Simulation summary

Compound; Symmetry; Case; experiment; Functional; Remark; Result
In2TeSe; R3m; 2D form, 2L; -; HSE06@PBE; doubtful; VBM depth below vacuum 5.39 eV
Janus SnSSe; P3m1; sheet, 1 layer; -; PBE+D3(BJ); -; "mean NN distance 2.638 Å; distance between the outermost atomic planes 3.081 Å; unit-cell parameter a 3.740 Å"
fluorite calcium fluoride; -; -; band gap = 12.0 eV; PBE; -; theoretical band gap 7.12 eV
WC-type niobium nitride; P-6m2; C_{i}[0] center, in the niobium-rich limit, using a cell of 36 atoms; -; PET-OMat-S (machine-learned potential); -; formation energy 5.01 eV
MgP2TiS6; C2; sheet, 2 layers; -; r2SCAN; not the ground state; electron affinity (EA) 4.36 eV
InGa2N3; P3m1; -; -; PBE0; -; "theoretical largest Eg near the Fermi energy 2.459 eV; theoretical HOMO-LUMO gap 2.459 eV"
silicon phosphide (SiP); -; 2D form; -; PBE+D3(BJ); -; electron affinity (EA) 3.93 eV
(100) cristobalite-type germanium dioxide surface; P4_12_12; 5.0 Å thin film; -; PBE; -; electron affinity (EA) 4.98 eV
HfPtSe2Te2; Pm; 2D form, 2L; -; optB88-vdW; doubtful; workfunction 4.43 eV
D019 WCo3; P6_3/mmc; Mo_{W} center, on 1 of 6 sublattice sites; -; AM05; doubtful: the average over energy may be far from the value at the Fermi level itself, and can even change the other way; density of states within about 0.4 eV of the Fermi energy 0.945 states/eV per atom
Sr2CuO2I2; I4/mmm; -; -; PBE+D3; doubtful; density of states within about 0.2 eV of the Fermi energy 0.149 states/eV per atom
In5GaP6; Pm; -; -; WC; doubtful: it includes the strain energy of another functional's geometry; E_f -0.21 eV/atom
ZrGaH3; C2/c; N substituting for H (next to 2 Ga, 2 H and 1 Zr), 1 in 18; -; PBEsol; -; "unit-cell parameter a 3.458 Å; b lattice parameter 11.01 Å; c-axis length 5.640 Å; mean distance between the dopant and its 5 nearest neighbours 2.260 Å; change in cell volume per atom 5.354 %"
(010) TiVO4 surface; Cmmm; 6.6 Å thin film; -; r2SCAN; doubtful: it includes the strain energy of another functional's geometry; surface energy 0.34 J/m2
Ni2GeSi; Pmm2; H_{i}[0] center, relative to the pure elements, supercell of 32 atoms; -; PW91; doubtful: it includes the strain energy of another functional's geometry; formation energy 0.34 eV
Ta3Mn3Sb2; Pmm2; -; -; PBEsol; -; "density of states within about 0.4 eV of the Fermi energy 0.784 states/eV per atom; electron spin polarization in an energy window around EF 15.68 %; largest atomic spin magnetic moment 2.394 μ_B"
(11-20) NaYAsBr surface; R3m; 16.5 Å thin film; -; LDA; -; electron affinity (EA) 2.96 eV
W3MoS8; P-6m2; P substituting for S (site 2 of 4), 1 in 24; -; r2SCAN+D3(BJ); -; "unit-cell parameter a 3.175 Å; c-axis length 24.58 Å; mean distance between the dopant and its 3 nearest neighbours 2.406 Å; change in cell volume per atom -0.348 %"
Cd2Zn8Te5SSe4; Pm; -; -; PET-OMat-S (machine-learned potential); -; compression modulus 46 GPa
Sc2O2Se; I4/mmm; -; -; r2SCAN; -; average volume per atom 14.8 Å³/atom
cubic CsO4Cl; F-43m; V_{Cs}[0] center, 24-atom supercell; -; PBE; -; "net spin magnetisation per cell 1 μ_B; largest atomic spin magnetic moment 0.057 μ_B"
(110) MnCo2Ni surface; Pmm2; 6.1 Å thin film; -; MEAM (force field); -; surface energy 1.65 J/m2
(001) MgNiTe4 surface; P2_1/c; 10.0 Å thin film; -; PBEsol; -; density of states within about 0.2 eV of the Fermi energy 0.445 states/eV per atom
GeSi5; Imm2; (100) surface, 7.8 Å film, hydrogen-capped; -; HSE06@PBE; -; theoretical band gap 1.90 eV
2H-tungsten ditelluride; -; 2D form, 1 monolayer; -; rev-vdW-DF2; -; direction-averaged hole mass mh (harmonic mean) 0.413 m_0
covellite CuS; P63/mmc; -; formation enthalpy = -53.1 kJ/mol (298 K); PBE; doubtful: it includes the strain energy of another functional's geometry; E_f -0.20 eV/atom
(001) HfMoSi surface; Pnma; 16.3 Å thin film; -; PBEsol; -; density of states within about 0.2 eV of the Fermi energy 0.507 states/eV per atom
In2Si2O7; C2/m; (110) surface, 5.2 Å film; -; PBE; -; VBM depth below vacuum 7.25 eV
WSSe; Imm2; sheet, 1 layer; -; rev-vdW-DF2; -; VBM depth below vacuum 5.48 eV
FeB-type titanium monosilicide; Pnma; -; formation enthalpy = -39.2 kcal/mol (298 K); rev-vdW-DF2; doubtful: it includes the strain energy of another functional's geometry; E_f -0.74 eV/atom
CuBiOTe; P4/nmm; -; a = 4.041, c = 9.524 Å; PBE; -; "unit-cell parameter a 4.062 Å; c-axis length 9.729 Å"
(10-10) C14 HfAl2 surface; P6_3/mmc; 13.6 Å thin film; -; r2SCAN+D3(BJ); -; theoretical band gap 0.00 eV